* Mg5Zn3O8 [R-3m], Cu substituting for Mg (site 2 of 3), 20% Cu: optB88-vdW (remark: doubtful) theoretical width of the largest electronic gap close to E$_{F}$ 0.494 eV
* MgO [Fm-3m], Sn substituting for Mg, 1 in 16: DFT (PBEsol) (remark: doubtful) theoretical width of the largest electronic gap close to E$_{F}$ 2.310 eV [experiment: undoped MgO (Fm-3m): band gap 7.83 eV]
* GaIn$_{6}$ScN$_{8}$ [#12]: DD-r2SCANH theoretical width of the largest electronic gap close to E$_{F}$ 1.438 eV, theoretical E$_{LUMO}$ − E$_{HOMO}$ 1.438 eV
* MoCaBa$_{2}$O$_{6}$ [#12], neutral oxygen monovacancy (5-fold site), 30 atoms per supercell: hybrid DFT (HSE06) (remark: doubtful: a hybrid seldom loses a moment, so this one has probably kept a false state from its start) theoretical width of the largest electronic gap close to E$_{F}$ 2.663 eV, theoretical E$_{LUMO}$ − E$_{HOMO}$ 0.000 eV, total magnetization of the cell 0.000 μ_B, maximum spin magnetic moment on a single atom 0.527 μ_B
* LiNaTe [#189]: DD-RSH-CAM theoretical width of the largest electronic gap close to E$_{F}$ 3.565 eV, theoretical E$_{LUMO}$ − E$_{HOMO}$ 3.565 eV
* ScY$_{3}$O$_{6}$ [#148], sulfur-for-oxygen substitution (site 1 of 2), x_S = 4.17%: hybrid DFT (HSE06) theoretical width of the largest electronic gap close to E$_{F}$ 5.455 eV, theoretical E$_{LUMO}$ − E$_{HOMO}$ 5.455 eV
* ZnCdMg$_{2}$S$_{4}$ [#121], gallium-for-cadmium substitution, 1 in every 4 substituted: hybrid DFT (HSE06) theoretical width of the largest electronic gap close to E$_{F}$ 2.695 eV, theoretical E$_{LUMO}$ − E$_{HOMO}$ 0.000 eV
* Zn$_{2}$Fr$_{2}$Te$_{3}$ [#2]: hybrid DFT (HSE06) theoretical width of the largest electronic gap close to E$_{F}$ 1.360 eV, theoretical E$_{LUMO}$ − E$_{HOMO}$ 1.360 eV
* Y2C3N6 [C2/m]: HLE16 theoretical width of the largest electronic gap close to E$_{F}$ 3.250 eV, theoretical E$_{LUMO}$ − E$_{HOMO}$ 3.250 eV
* Sr3SiO [Pnma], S substituting for O, 1 in 8: r2SCANh theoretical width of the largest electronic gap close to E$_{F}$ 1.169 eV, theoretical E$_{LUMO}$ − E$_{HOMO}$ 1.169 eV [experiment: undoped Sr3SiO (Pnma): band gap 0.84 eV (powder, diffuse reflectance)]
* RaCuB2O5 [C2]: DFT (PBEsol) theoretical width of the largest electronic gap close to E$_{F}$ 1.924 eV, theoretical E$_{LUMO}$ − E$_{HOMO}$ 0.658 eV
* orthorhombic zinc silicon nitride [#33], antimony-for-zinc substitution, 1 in every 8 substituted: r2SCAN+D4 (remark: doubtful) theoretical width of the largest electronic gap close to E$_{F}$ 1.035 eV
* CaWO4 [C2/c]: hybrid DFT (HSE06) theoretical width of the largest electronic gap close to E$_{F}$ 5.710 eV, theoretical E$_{LUMO}$ − E$_{HOMO}$ 5.710 eV
* In$_{6}$Se$_{5}$S [#156], cadmium-for-indium substitution (site 2 of 6), 1 in every 18 substituted: HSE06+D3(BJ) theoretical width of the largest electronic gap close to E$_{F}$ 0.721 eV, theoretical E$_{LUMO}$ − E$_{HOMO}$ 0.000 eV, maximum spin magnetic moment on a single atom 0.106 μ_B
* Sc$_{2}$GeSb$_{2}$Te$_{7}$ [#164]: hybrid DFT (HSE06) theoretical width of the largest electronic gap close to E$_{F}$ 0.609 eV, theoretical E$_{LUMO}$ − E$_{HOMO}$ 0.609 eV
* Al$_{3}$InP$_{2}$As$_{2}$ [#8], oxygen-for-phosphorus substitution (next to 3 Al and 1 In), 1 in every 8 substituted: DFT (PBEsol) (remark: doubtful: it relaxed to a cell whose proportions differ from the given one's by over 8%) theoretical width of the largest electronic gap close to E$_{F}$ 0.345 eV, theoretical E$_{LUMO}$ − E$_{HOMO}$ 0.000 eV